Computed values

Q: What does PET-OMAD-S (machine-learned potential) give for Ge4C [C2/m]?
A: The shear modulus (Hill average) is 55.49 GPa and the Young's modulus (Hill average) is 138.6 GPa.

Task: estimate the GW (G0W0 from PBE) result for 1T-SnSe2 [P-3m1].
Answer: calculated band gap 0.85 eV
In experiments on it, the band gap is 1.31 eV (indirect absorption edge at 5-300 K).

Task: estimate the DFT (LDA) result for fluorite-type CoSi₂ (biaxially strained by -2% in the (001) plane) (remark: without LO-TO splitting).
Answer: highest zone-center phonon 371 cm-1

Q: What does DFT-PBEsol give for OII-HfO₂ (under 4.5 GPa pressure)?
A: The electron effective mass is 0.83 m_e.

Task: estimate the MACE-MPA-0 (machine-learned potential) result for orthorhombic HfZr₂GeO₈ [Amm2, orthorhombic].
Answer: volume 11.4 Å³/atom

Q: What does DFT-PBEsol give for hexagonal Au₃AgCuIn [P-6m2, hexagonal] (under 2.5 GPa pressure)?
A: The lattice constant a is 4.548 Å, the lattice constant c is 5.557 Å, the density is 14.63 g/cm³, the mean distance to the nearest neighbour is 2.648 Å and the mean distance from the Au site to its first shell of neighbours is 2.918 Å.

Task: estimate the DFT-PBE result for tetragonal TiMoRu₂ [P4/mmm, tetragonal] (uniaxially strained by +1% along [001]) (remark: doubtful).
Answer: energy relative to the unstrained cell 0.845 meV/atom

Q: What does DFT (LDA) give for a sheet of Ti2Te3S (on the lattice of Mo2Te3S)?
A: The density of states within about 0.2 eV of the Fermi level is 0.839 states/eV per atom.

Task: estimate the DFT-PBE result for tetragonal Ba₂HfPbO₆ [P4/mmm, tetragonal] (biaxially strained by +2% in the (001) plane).
Answer: lowest optical phonon at the zone centre (negative if imaginary) 29.36 cm⁻¹

Task: estimate the DFT-PBE result for Ba2TiRuO6 [P4/mmm] (-1.5% biaxial strain in the (001) plane, other dimensions held) (remark: doubtful).
Answer: magnetic moment 0.01 μB/atom

Task: estimate the PET-MAD-S 1.6 (machine-learned potential) result for wurtzite ZnO [P63mc] (remark: without LO-TO splitting).
Answer: highest zone-center phonon 544 cm-1
Experiment gives it a highest zone-centre phonon of 551.7 cm⁻¹ (single crystal, 10 K, inelastic neutron scattering).

Task: estimate the mBJ result for cubic KLaTi₂O₆ [Fm-3m, cubic] (remark: doubtful).
Answer: electron effective mass 1.05 m_e

Q: What does WC give for cubic MgIr₂Si [Fm-3m, cubic] (remark: doubtful: the average over energy may be far from the value at the Fermi level itself, and can even change the other way)?
A: The density of states within about 0.2 eV of the Fermi level is 0.412 states/eV per atom and the mean Fermi velocity is 3.126 10⁵ m/s.

Task: estimate the MACE-MPA-0 (machine-learned potential) result for Sr4AgCuO8 [C2/m] (-3% biaxial strain in the (001) plane).
Answer: volume 13.8 Å³/atom

Task: estimate the DFT (LDA) result for cubic CaF₂.
Answer: hole mass (harmonic mean over directions) 1.870 m_e

Q: What does SCAN give for rhombohedral TiNbO₄ [R-3m, rhombohedral]?
A: The magnetic moment is 0.17 μB/atom.

Q: What does MS2 give for L12 Ni₃Ge (remark: doubtful)?
A: The density of states within about 0.2 eV of the Fermi level is 0.526 states/eV per atom.

Q: What does DFT-r2SCAN give for Ru4IrCu3Al6 [Amm2] (+4.5% shear strain between [001] and [010])?
A: The mean distance to the nearest neighbour is 2.521 Å, the shortest distance from Al to its first shell of neighbours is 2.448 Å and the longest distance from Al to its first shell of neighbours is 3.275 Å.

Task: estimate the DFT-PBE result for ZrReS2Te2 [P-6m2].
Answer: magnetic moment 0.00 μB/atom

Q: What does DFT (LDA) give for trigonal HfMoCN [P3m1, trigonal]?
A: The formation energy is -0.95 eV/atom.

Task: estimate the DFT-PBEsol result for monoclinic SnGeSe₄ [P2₁/c, monoclinic] (uniaxially strained by +0.8% along [010]).
Answer: lattice constant a 6.766 Å, lattice constant b 6.702 Å, lattice constant c 6.876 Å, density 5.430 g/cm³, mean distance to the nearest neighbour 2.562 Å and shortest distance from Ge to its first shell of neighbours 2.774 Å

Q: What does DFT-HSE06 give for rhombohedral BaTiO3 [R3m]?
A: The calculated band gap is 4.07 eV.
When BaTiO3 (P4mm) is measured, the band gap is 3.1 eV (undoped, approximate).

Q: What does DFT-PBEsol give for cubic V₃CdN [Pm-3m, cubic]?
A: The magnetic moment is 0.01 μB/atom.

Task: estimate the DFT-PBEsol result for zinc-blende SnC [F-43m].
Answer: lattice constant a 5.027 Å, density 6.833 g/cm³ and mean distance to the nearest neighbour 2.177 Å

Task: estimate the DFT (LDA) result for orthorhombic VSiCSn [Pmm2, orthorhombic] (remark: not the ground state; doubtful: it includes the strain energy of another functional's geometry).
Answer: formation energy 0.65 eV/atom

Task: estimate the DFT-PBE result for orthorhombic W₂IrNi [Pmm2, orthorhombic] (with the lattice vectors of W₂IrPt).
Answer: density of states within about 0.2 eV of the Fermi level 0.750 states/eV per atom and mean Fermi velocity 3.886 10⁵ m/s

Q: What does PET-OMAD-S (machine-learned potential) give for cubic YGa₃N₄ [Pm-3m, cubic] (with the lattice vectors of YSc₃N₄)?
A: The bulk modulus is 121 GPa.

Task: estimate the DFT-PBEsol result for monoclinic NaSb [P2₁/c, monoclinic] ((100) biaxial strain, ε∥ = -2.4%, ε⊥ = 0).
Answer: electron effective mass 0.24 m_e

Q: What does SevenNet-0 (machine-learned potential) give for monoclinic HfZrO₄ [P2₁/c, monoclinic]?
A: The formation energy is -3.45 eV/atom.

Q: What does DFT-r2SCAN give for rock-salt ScN [Fm-3m, cubic]?
A: The shear modulus (Hill average) is 168.6 GPa, the Young's modulus (Hill average) is 400.8 GPa, the elastic constant C11 is 421.8 GPa, the elastic constant C12 is 110.8 GPa and the elastic constant C44 is 177.9 GPa.

Q: What does revTPSS give for tetragonal Sr₂HfNbO₆ [P4/mmm, tetragonal] (uniaxially strained by +2.25% along [001])?
A: The density of states within about 0.2 eV of the Fermi level is 0.275 states/eV per atom.

Task: estimate the MACE-MPA-0+D3(BJ) (machine-learned potential) result for tetragonal LiNaIn₂Se₄ [I-4, tetragonal].
Answer: bulk modulus 35 GPa